## Mo4S5SeTe2 (P3m1), -4.5% (0001) biaxial strain
rev-vdW-DF2 results
strain normal to the (0001) plane: 2.210 %

## HfTaN2 (Amm2)
PET-OMat-S (machine-learned potential) results
volume: 11.2 Å³ per atom

## In2GeSiO7 (Cm), -1.2% (010) biaxial strain
PBE0@PBE results
calculated band gap: 4.78 eV

## NaLa2FeO6 (R-3), +2% biaxial strain in the (11-20) plane, other dimensions held
LAK results
remark: doubtful
hole mass (harmonic mean over directions): 3.217 m_e

## Pb2NbSnO6 (P4/mmm), at 2.5 GPa
r2SCAN meta-GGA results
density of states within about 0.2 eV of the Fermi level: 0.340 states/eV per atom

## Si (Ia-3)
DFT (PBE) results
transverse speed of sound in a polycrystal: 4.970 km/s
elastic Debye temperature: 617.2 K
measured: Debye temperature = 517 K (polycrystal, calorimetric, low-temperature heat capacity); Si (Fd-3m): transverse speed of sound = 5.34 km/s

## TiAlSc2O6 (R32)
MACE-MPA-0 (machine-learned potential) results
lowest optical phonon at the zone centre (negative if imaginary): -212.9 cm⁻¹

## Ti4H5 (P-42m), +1.5% (001) biaxial strain
DFT (PBEsol) results
volume: 8.9 Å³ per atom

## Cd7Si (P4/mmm)
MACE-MPA-0 (machine-learned potential) results
elastic constant C11: 58.52 GPa
elastic constant C12: 38.09 GPa
elastic constant C13: 37.61 GPa
elastic constant C33: 62.89 GPa
elastic constant C44: -3.22 GPa

## GeHf5N8 (Pm)
PET-MAD-S 1.6 (machine-learned potential) results
shear modulus (Hill average): 39.41 GPa
Young's modulus (Hill average): 106.4 GPa
Poisson's ratio (Hill average): 0.350
longitudinal speed of sound in a polycrystal: 4.510 km/s
transverse speed of sound in a polycrystal: 2.167 km/s
elastic Debye temperature: 292.7 K

## BiSc6InN8 (C2/m)
HSEsol results
calculated band gap: 0.00 eV

## Cd6TeS2Se3 (Cm)
PET-OMAD-S (machine-learned potential) results
volume: 26.1 Å³ per atom